According to rev-vdW-DF2, Ba3La2Te10 (I4/mmm) has a computed band gap of 0.00 eV.
At the DFT-PBEsol level, Ba2C6NaS2 (P-3m1, no. 164) shows a formation energy of -0.73 eV/atom.
At the r²SCAN+U level, MnO4TiV (P4122, no. 91) shows a density of 4.57 g/cm³ and an energy above competing phases of -12 meV/atom.
According to Boltzmann equation in PET-MAD, on a structure that the potential relaxed and DFT didn't, Sn8Ge (Immm) (temperature: 300) has a share of the lattice thermal conductivity that is tunnelling between modes at 300 K by the Boltzmann equation in a learned potential of 1.83 %, a share of the heat-carrying phonons' scattering that is by four-phonon collisions at 300 K by the Boltzmann equation in a learned potential of 17.4 %, a free path beyond which half of the heat is carried at 300 K by the Boltzmann equation in a learned potential of 176.6 nm, a lattice thermal conductivity along a at 300 K by the Boltzmann equation in a learned potential of 1.78 W/(m K), a lattice thermal conductivity along b at 300 K by the Boltzmann equation in a learned potential of 4.69 W/(m K) and a lattice thermal conductivity along c at 300 K by the Boltzmann equation in a learned potential of 4.29 W/(m K).
At the isotropic Eliashberg theory in r²SCAN level, Ba3Al3Ge2Si (P-62m) (spin-orbit: if heavy) shows a superconducting temperature by isotropic Eliashberg theory of 8.7 K.
According to r²SCAN+U, Cu5(AsO4)3 (C2/c) has a shear modulus of 37 GPa and a Young's modulus of 98 GPa.
According to DFT-r2SCAN, HgAl2O4 (Fd-3m) has a density of 7.00 g/cm³ and a cohesive energy of 5.08 eV/atom.
At the HSEsol level, fergusonite NbO4Y (C2/c, no. 15) shows an electronic permittivity of 4.31, a lowest optical vibration at Γ of 142 cm⁻¹, a highest vibration at Γ, with the longitudinal shift of 872 cm⁻¹, a static birefringence of 1.67 and a lowest polar vibration of 170 cm⁻¹.
According to DFT-r2SCAN, Ac5Pb3Ge (P63/mcm) has a formation energy of -0.76 eV/atom.
According to DFT-PBEsol, HfMo5Ta6 (P4/mmm, no. 123) has a computed band gap of 0.00 eV.
At the Boltzmann equation in the hybrid HSE06 level, I4K2O11 (P1, no. 1) (temperature: 300) shows a mean width of the phonons, as a share of their frequency, at 300 K by the Boltzmann equation in HSE06 of 10.07 %.
At the DFT-r2SCAN level, LaLiMg2 (P4/nmm, no. 129) shows a bulk modulus of 33 GPa.
According to r²SCAN+rVV10, CuSbTe2 (Pnma, no. 62) has a shear modulus of 22 GPa and a Young's modulus of 56 GPa.
According to DFT-r2SCAN, MgMo6O12 (R-3, no. 148) has a bulk modulus of 120 GPa.
According to DFT-r2SCAN, Ga2N4SnZn (P-42m, no. 111) has a net magnetic moment of 0.00 μB/atom.
According to vdW-DF-cx, GeO5Sb2 (Cmc21, no. 36) has a density of 5.85 g/cm³ and an energy above competing phases of 46 meV/atom.
According to DFT-r2SCAN, Hf2Nb9Tc (P4/mmm) has a net magnetic moment of 0.00 μB/atom.
Experimentally, CaGeO3 (Pnma) has a linear thermal expansion coefficient of 10.3 10⁻⁶/K (polycrystal, 300 to 525 K, energy-dispersive XRD). According to DFT-r2SCAN, CaGeO3 (I41/a) has a share of the positive part of the expansion at 300 K that modes with a negative Grüneisen parameter cancel, by r2SCAN of 0.00 % and a mean linear thermal expansion at 300 K in the full quasi-harmonic approximation by r2SCAN of 8.2 10⁻⁶/K.
At the r²SCAN+U level, Bi4Ni4O11 (Pnma) shows a volume of 13.1 Å³/atom.
In the lab, CuGaO2 (delafossite) shows an optical gap of 3.6 eV (direct absorption edge). According to DD-r²SCANH with spin-orbit coupling, 2H-CuGaO2 (P63/mmc, no. 194) has a computed band gap of 2.84 eV.
In experiments on AgS2Sb (alloy, Fm-3m), the thermal conductivity is 0.4 W/(m K) (300 K). According to Boltzmann equation in PET-OMat, on a structure that the potential relaxed and DFT didn't, AgS2Sb (C2/c, no. 15) (temperature: 300) has a mean lattice thermal conductivity at 300 K by the Boltzmann equation in a learned potential of 0.50 W/(m K), a lattice thermal conductivity in its best direction at 300 K by the Boltzmann equation in a learned potential of 0.67 W/(m K), a lattice thermal conductivity in its worst direction at 300 K by the Boltzmann equation in a learned potential of 0.37 W/(m K), a ratio of the best direction's lattice thermal conductivity to the worst's at 300 K by the Boltzmann equation in a learned potential of 1.81, a mean lattice thermal conductivity with one isotope of each element at 300 K by the Boltzmann equation in a learned potential of 0.50 W/(m K) and a mean width of the phonons, as a share of their frequency, at 300 K by the Boltzmann equation in a learned potential of 6.20 %.
According to AMSET (on r²SCAN's bands), zinc-blende CdSe (wavelength: 630, thickness: 500, diameter: 5, bias: 0, gap: HSE06, bands: semilocal, shift: 0.39) (remark: with an input set by hand) has a mobility of electrons in the photodiode of 553.7 cm²/(V s) and a mobility of holes in the photodiode of 30.0 cm²/(V s).
At the DFT-r2SCAN level, B2BaC16 (Cmmm, no. 65) shows a density of 2.22 g/cm³, an energy above competing phases of 12 meV/atom, a cohesive energy of 7.28 eV/atom and a states at Fermi level of 0.00 per eV per atom.
At the DFT-HSE06 level, CdCu2GeSSe3 (Cm, no. 8) shows a computed band gap of 1.02 eV.
At the DFT-r2SCAN level, Cu2O3(111) (Fdd2, no. 43) (remark: may be polar) shows a surface energy of 0.84 J/m2.
According to Boltzmann equation in PET-OMat, on a structure that the potential relaxed and DFT didn't, NiO6Ta2 (P42/mnm, no. 136) (temperature: 300) has a share of the lattice thermal conductivity that is tunnelling between modes at 300 K by the Boltzmann equation in a learned potential of 9.38 %, a share of the heat-carrying phonons' scattering that is by four-phonon collisions at 300 K by the Boltzmann equation in a learned potential of 9.5 %, a free path beyond which half of the heat is carried at 300 K by the Boltzmann equation in a learned potential of 18.8 nm, a lattice thermal conductivity along a at 300 K by the Boltzmann equation in a learned potential of 6.42 W/(m K), a lattice thermal conductivity along b at 300 K by the Boltzmann equation in a learned potential of 6.42 W/(m K) and a lattice thermal conductivity along c at 300 K by the Boltzmann equation in a learned potential of 5.61 W/(m K).
At the DFT-HSE06 level, ordered Mg0.2Zn0.8Se (P3m1, no. 156) shows a formation energy of -0.97 eV/atom.
At the DFT-r2SCAN level, MgS2 (Pa-3, no. 205) shows a computed band gap of 2.82 eV.
According to DFT-HSE06, CdMg5S6 (C2/m, no. 12) has a volume of 18.0 Å³/atom.
At the Boltzmann equation in r²SCAN+U level, O4SiV2 (Fd-3m, no. 227) (temperature: 300) shows a mean width of the phonons, as a share of their frequency, at 300 K by the Boltzmann equation in r2SCAN+U of 0.70 % and a share of the lattice thermal conductivity that is tunnelling between modes at 300 K by the Boltzmann equation in r2SCAN+U of 1.65 %.
At the DFT-r2SCAN level, CoLaO6Te (P6322, no. 182) shows a density of 6.03 g/cm³, an energy above competing phases of -60 meV/atom and a cohesive energy of 5.13 eV/atom.
At the AMSET without the carriers' screening of phonons (r²SCAN's bands fitted to HSE06's, with spin-orbit coupling) level, Ag2In2Te3Se (C2) (temperature: 900, bands: hse06, carriers: holes, doping: 19) shows a mobility of holes at 900 K by AMSET of 18 cm²/(V s), a mobility of holes at 900 K by AMSET along the second-best axis of 17 cm²/(V s), a share of polar phonons in the pure crystal's scattering of holes at 900 K of 89 %, a rate at which polar phonons scatter holes in the pure crystal at 900 K of 124.8 per ps, a mobility with 10¹⁹ holes per cm³ at 900 K by AMSET of 16 cm²/(V s) and a conductivity with 10¹⁹ holes per cm³ at 900 K by AMSET of 26 S/cm.